Simulation summary

evGW0@r2SCAN run on β′-MoO3 [P21/c], Te substituting for Mo (site 1 of 2), 1 in 8 (remark: doubtful: the k-mesh, or the interpolation on it, may be too coarse) finished: calculated widest band gap in the vicinity of the Fermi level = 2.930 eV, calculated energy separation between the highest filled and lowest empty states = 2.930 eV [experiment: undoped MoO3 (Pnma): optical gap = 3.05 eV]
HSE12s run on Bi2Sb4S2Te7 [P3m1] finished: calculated widest band gap in the vicinity of the Fermi level = 0.386 eV, calculated energy separation between the highest filled and lowest empty states = 0.386 eV
SG4 run on BeAg2GeO4 [I-4], Mg substituting for Ag (site 2 of 2), 1 in 8 finished: calculated widest band gap in the vicinity of the Fermi level = 0.325 eV, calculated energy separation between the highest filled and lowest empty states = 0.000 eV
hybrid DFT (HSE06) run on K3Cu3P2 [R-3m, no. 166], V_K⁰ center (14-fold site), simulation box of 32 atoms finished: calculated widest band gap in the vicinity of the Fermi level = 2.046 eV, calculated energy separation between the highest filled and lowest empty states = 0.000 eV
Hartree-Fock run on CaTi2O4-type magnesium aluminum oxide, Ru_Al center, 1 of 12 replaced finished: calculated widest band gap in the vicinity of the Fermi level = 13.42 eV, calculated energy separation between the highest filled and lowest empty states = 13.42 eV
hybrid DFT (HSE06) run on ordered Ba0.25Sr0.75TiO3 [P4/mmm, no. 123], Ca_Sr center (site 1 of 2), 1 of 6 replaced finished: calculated widest band gap in the vicinity of the Fermi level = 3.296 eV, calculated energy separation between the highest filled and lowest empty states = 3.296 eV [experiment: Ba0.25Sr0.75TiO3 (alloy, Pm-3m): band gap = 3.4 eV (film, UV-vis spectrophotometry)]
r2SCAN+D3(BJ) run on silver tetracyanoborate [P-43m, no. 215], Zn_N center, 1 of 16 replaced finished: calculated widest band gap in the vicinity of the Fermi level = 1.091 eV, calculated energy separation between the highest filled and lowest empty states = 0.988 eV
DFT (r2SCAN) run on MgPb2SSe2 [Imm2, no. 44] finished: calculated widest band gap in the vicinity of the Fermi level = 0.829 eV, calculated energy separation between the highest filled and lowest empty states = 0.829 eV
hybrid DFT (HSE06) run on K2SrCr2O8 [R-3m, no. 166], V_Cr⁰ center, simulation box of 26 atoms (remark: doubtful: the cell's symmetry or starting geometry may have kept it from a lower structure) finished: calculated widest band gap in the vicinity of the Fermi level = 3.014 eV, calculated energy separation between the highest filled and lowest empty states = 3.014 eV, total magnetic moment per cell = 6 μ_B, maximum spin magnetic moment on a single atom = 1.535 μ_B
M08-HX run on hafnium germanate [P21212, no. 18], Ge_Hf⁰ center, simulation box of 24 atoms finished: calculated widest band gap in the vicinity of the Fermi level = 8.167 eV, calculated energy separation between the highest filled and lowest empty states = 8.167 eV
hybrid DFT (HSE06) run on tetragonal tungsten(VI) oxide [P4/ncc, no. 130], Pt_W center, 1 of 8 replaced (remark: doubtful: the cells may differ in a second way, such as a distortion that only some of them made, so their differences needn't come from the stated change) finished: calculated widest band gap in the vicinity of the Fermi level = 0.970 eV, calculated energy separation between the highest filled and lowest empty states = 0.970 eV [experiment: undoped WO3 (monoclinic, P21/c): band gap = 2.8 eV]
DFT (LDA) run on Cu2SiS3 [Cmc21, no. 36] finished: calculated widest band gap in the vicinity of the Fermi level = 1.353 eV, calculated energy separation between the highest filled and lowest empty states = 1.353 eV [experiment: Cu2SiS3 (phase not stated): band gap = 2.56 eV]
DD-r2SCANH run on Fr2CdTe2 [Ibam, no. 72] finished: calculated widest band gap in the vicinity of the Fermi level = 3.023 eV, calculated energy separation between the highest filled and lowest empty states = 3.023 eV
DFT-PBEsol run on Ba2HFBr2 [P-4m2, no. 115], I_Br center, 1 of 8 replaced finished: calculated widest band gap in the vicinity of the Fermi level = 3.551 eV, calculated energy separation between the highest filled and lowest empty states = 3.551 eV
DD-r2SCANH run on Ba2YB2O6Cl [P21/m, no. 11], V_Ba⁰ center (15-fold site), simulation box of 48 atoms finished: calculated widest band gap in the vicinity of the Fermi level = 4.582 eV, calculated energy separation between the highest filled and lowest empty states = 1.046 eV, total magnetic moment per cell = 0.000 μ_B, maximum spin magnetic moment on a single atom = 0.480 μ_B
hybrid DFT (HSE06) run on TiSi2-type RuAl2, Mn_Ru center, 1 of 16 replaced finished: calculated widest band gap in the vicinity of the Fermi level = 0.587 eV, calculated energy separation between the highest filled and lowest empty states = 0.000 eV [experiment: undoped RuAl2 (Fddd): band gap = 0.3 eV (polycrystal, 95% dense, Arrhenius fit of resistivity above 500 K)]
hybrid DFT (HSE06) run on SnGe5Te6 [Pm] finished: calculated widest band gap in the vicinity of the Fermi level = 0.723 eV, calculated energy separation between the highest filled and lowest empty states = 0.723 eV
TASK run on AgHS [Aem2, no. 39], P_S center, 1 of 8 replaced finished: calculated widest band gap in the vicinity of the Fermi level = 3.026 eV, calculated energy separation between the highest filled and lowest empty states = 0.000 eV
hybrid DFT (HSE06) run on ordered K1.5Na0.5MoO4 [P-3m1, no. 164], N_O center (3-fold site), 1 of 24 replaced finished: calculated widest band gap in the vicinity of the Fermi level = 2.955 eV, calculated energy separation between the highest filled and lowest empty states = 2.153 eV, total magnetic moment per cell = 1 μ_B, maximum spin magnetic moment on a single atom = 0.628 μ_B
DFT (r2SCAN) run on Cs3H2F [I4/mmm, no. 139], Cl_F center, 1 of 5 replaced finished: calculated widest band gap in the vicinity of the Fermi level = 3.061 eV, calculated energy separation between the highest filled and lowest empty states = 3.061 eV
PBEsol0 run on YCuSTe [R-3m, no. 166], Ag_Cu center, 12.5% Ag-doped finished: calculated widest band gap in the vicinity of the Fermi level = 2.638 eV, calculated energy separation between the highest filled and lowest empty states = 2.638 eV
DFT (r2SCAN) run on thiodithiazyl dichloride, sheet finished: calculated widest band gap in the vicinity of the Fermi level = 1.837 eV, calculated energy separation between the highest filled and lowest empty states = 1.837 eV
r2SCAN+D4 run on lithium hydroxide [P4/nmm, no. 129], V_H⁰ center, simulation box of 24 atoms (remark: doubtful) finished: calculated widest band gap in the vicinity of the Fermi level = 3.056 eV
hybrid DFT (HSE06) run on Pb3Cd5S6Te2 [Cm, no. 8], V_Pb⁰ center (next to 1 S and 3 Te), simulation box of 32 atoms finished: calculated widest band gap in the vicinity of the Fermi level = 1.432 eV, calculated energy separation between the highest filled and lowest empty states = 1.432 eV
AM05 run on LiNbFeSn [F-43m], Co substituting for Fe, 1 in 8 finished: calculated widest band gap in the vicinity of the Fermi level = 0.629 eV, calculated energy separation between the highest filled and lowest empty states = 0.000 eV
hybrid DFT (HSE06) run on MgBe2Te3 [Cc, no. 9], B_Be center (site 1 of 2), 1 of 12 replaced finished: calculated widest band gap in the vicinity of the Fermi level = 1.956 eV, calculated energy separation between the highest filled and lowest empty states = 0.333 eV, total magnetic moment per cell = 1 μ_B, maximum spin magnetic moment on a single atom = 0.277 μ_B
r2SCAN+D3(BJ)-ATM run on Ba3ZrTi2O9 [Amm2, no. 38], H_O center (next to 1 Ti), 1 of 18 replaced (remark: doubtful: the moment doesn't fit the electron count, so bands are partly filled on this k-mesh) finished: calculated widest band gap in the vicinity of the Fermi level = 2.189 eV, calculated energy separation between the highest filled and lowest empty states = 0.000 eV
AK13 run on Zn3Al2Zr3N8 [Cm, no. 8], P_N center (site 5 of 6), 1 of 16 replaced finished: calculated widest band gap in the vicinity of the Fermi level = 1.587 eV, calculated energy separation between the highest filled and lowest empty states = 1.587 eV
DD-r2SCANH run on ordered GeS0.125Se0.875 [Cm, no. 8], Ge_Se⁰ center (site 3 of 5), simulation box of 32 atoms finished: calculated widest band gap in the vicinity of the Fermi level = 0.533 eV, calculated energy separation between the highest filled and lowest empty states = 0.533 eV
hybrid DFT (HSE06) run on In3AlP3Sb [Pm] finished: calculated widest band gap in the vicinity of the Fermi level = 0.563 eV, calculated energy separation between the highest filled and lowest empty states = 0.563 eV
GW (G0W0@r2SCAN) run on ordered ZnSe0.75Te0.25 [Pmm2, no. 25], V_Se⁰ center (site 1 of 2), simulation box of 32 atoms finished: calculated widest band gap in the vicinity of the Fermi level = 2.582 eV, calculated energy separation between the highest filled and lowest empty states = 2.582 eV
DFT-PBEsol run on H2Ti6O13 [C2/m, no. 12], V_O⁰ center (site 4 of 7), simulation box of 42 atoms finished: calculated widest band gap in the vicinity of the Fermi level = 2.903 eV, calculated energy separation between the highest filled and lowest empty states = 0.000 eV